Calculated properties

Q: What does PET-OMAD-S (machine-learned potential) give for orthorhombic BeZn3Se3Te in Pmm2, No. 25?
A: The formation energy is -0.59 eV per atom.

Q: What does GGA-PBEsol give for monoclinic InGaAl2P2Sb2 in P2, No. 3 (remark: without LO-TO splitting)?
A: The highest zone-center phonon frequency is 377 cm⁻¹.

Task: estimate the HSE06 result for cubic BaF2 in Fm-3m.
Answer: computed band gap 8.78 eV
When it is measured, the band gap is 10.59 eV (fluorite, low temperature).

Q: What does HSE12 give for tetragonal Nb2Pt in I4/mcm, No. 140?
A: The volume is 17.5 Å³ per atom.

Task: estimate the GGA-PBEsol result for monoclinic ZnSiPSb in Cc, No. 9 (-0.75% biaxial strain in the (001) plane).
Answer: lowest optical phonon at the zone centre (negative if imaginary) 67.70 cm⁻¹

Q: What does HSE06 give for triclinic manganese tungsten oxide in P-1, No. 2 (remark: not the ground state)?
A: The largest spin moment on one atom is 4.395 μB.
Experimentally, MnWO4 (wolframite, monoclinic P2/c) has an ordered moment of 4.5 μB (for Mn, 9 K, neutron diffraction).

Q: What does MACE-MPA-0 (machine-learned potential) give for Rh3Pt6ZnCd2 in C2/m?
A: The formation energy is -0.19 eV per atom.

Task: estimate the rVV10 result for tetragonal HgSnS2 in P4/mmm, No. 123.
Answer: bulk modulus 60 GPa

Q: What does GGA-PBEsol give for tetragonal Mg2LaZn2 in I4/mmm, No. 139 (-3% biaxial strain in the (110) plane) (remark: without LO-TO splitting)?
A: The highest zone-center phonon frequency is 304 cm⁻¹.

Task: estimate the rMS-RPBEl result for 3R-WS2 in R3m (+1.2% uniaxial strain along [11-20]).
Answer: computed band gap 1.15 eV
Experimentally, unstrained WS2 (3R, R3m) has an optical gap of 2.07 eV.

Q: What does GGA-PBEsol give for HfTi3N2 in Imma?
A: The volume is 12.8 Å³ per atom.

Task: estimate the HSEsol result for TiTaAlC in P-6m2.
Answer: density of states within about 0.2 eV of the Fermi level 0.258 states/eV per atom

Task: estimate the r²SCAN result for orthorhombic lutetium orthoaluminate in Pmc21, No. 26.
Answer: density 7.731 g/cm³, mean distance to the nearest neighbour 1.896 Å, lattice constant a 3.371 Å, lattice constant b 5.736 Å, lattice constant c 5.552 Å and mean distance from the Lu site to its 8 nearest neighbours 2.346 Å
Experiment gives LuAlO3 (perovskite, Pnma) a density of 8.34 g/cm³ (single crystal).

Q: What does LDA give for orthorhombic chromium ditelluride in Cmcm, No. 63?
A: The largest spin moment on one atom is 1.953 μB.

Task: estimate the r²SCAN result for tetragonal SrAg2SiSe4 in I-42m, No. 121 (on the lattice of BaAg2SiSe4).
Answer: mean distance to the nearest neighbour 2.530 Å and mean distance from the Sr site to its 8 nearest neighbours 3.416 Å

Task: estimate the PET-MAD-S 1.6 (machine-learned potential) result for CaMg2Al6C6 in P-31m.
Answer: formation energy -0.26 eV per atom

Task: estimate the HSE06+D3 result for trigonal ZrAs2O6F2 in P-3m1, No. 164 (at 8 GPa).
Answer: computed band gap 5.67 eV

Task: estimate the GGA-PBEsol result for tetragonal yttrium oxide bromide in P4/nmm, No. 129.
Answer: volume 20.3 Å³ per atom

Q: What does r²SCAN give for Zn2TiGeO6 in R3?
A: The computed band gap is 3.01 eV.

Q: What does WC give for cubic IrCd2 in Fm-3m, No. 225?
A: The formation energy is 0.34 eV per atom.

Q: What does r²SCAN give for tetragonal RuIn3 in P42/mnm, No. 136 (+2% biaxial strain in the (110) plane) (remark: without LO-TO splitting)?
A: The highest zone-center phonon frequency is 253 cm⁻¹.

Task: estimate the LDA result for tetragonal Au2InSi3 in P-4m2, No. 115.
Answer: volume 19.2 Å³ per atom

Q: What does LDA give for TaPt2Al in P4/mmm?
A: The density of states within about 0.2 eV of the Fermi level is 0.646 states/eV per atom and the mean Fermi velocity is 4.561 10⁵ m/s.

Q: What does GGA-PBEsol give for rhombohedral ordered Ti0.2Zr0.8 in R-3m, No. 166 (remark: without LO-TO splitting)?
A: The highest zone-center phonon frequency is 156 cm⁻¹.

Task: estimate the r²SCAN result for triclinic PbB2ZrSO5 in P1, No. 1.
Answer: density 5.109 g/cm³, mean distance to the nearest neighbour 1.596 Å, lattice constant a 5.154 Å, lattice constant b 5.298 Å, lattice constant c 6.293 Å and mean distance from O to its nearest neighbour 1.368 Å

Q: What does GGA-PBEsol give for tetragonal WNi3MgZn in I4/mmm, No. 139?
A: The volume is 12.6 Å³ per atom.

Task: estimate the r²SCAN+D3(BJ) result for trigonal HgGaSTe in P-3m1, No. 164.
Answer: lowest optical phonon at the zone centre (negative if imaginary) 13.27 cm⁻¹

Q: What does GGA-PBEsol give for monoclinic SrMgO4 in C2, No. 5?
A: The bulk modulus is 101 GPa.

Q: What does GGA-PBEsol give for hexagonal Y3CuZn2Al3 in P-62m, No. 189 (remark: without LO-TO splitting)?
A: The highest zone-center phonon frequency is 292 cm⁻¹.

Task: estimate the LAK result for hexagonal TiPtSi in P63mc, No. 186.
Answer: formation energy -0.95 eV per atom

Q: What does r²SCAN give for LiGaS2 in I-42d (on the lattice of LiAlS2)?
A: The static dielectric constant is 7.3.

Task: estimate the GGA-PBEsol result for trigonal ZrVNbN3 in P3m1, No. 156 (on the lattice of ZrTiNbN3).
Answer: computed band gap 0.00 eV